Computed values

tetrataenite (FeNi) (at 2 GPa) was studied in r²SCAN, where its V/N equals 11 A^3/atom. In experiments on FeNi (P4/mmm) at ambient pressure, the volume is 11.49 Å³/atom (diffraction).
monoclinic LaY₅Bi₆ (space group C2/m, monoclinic) was studied in PBEsol, where its formation energy equals -1.0 eV per atom.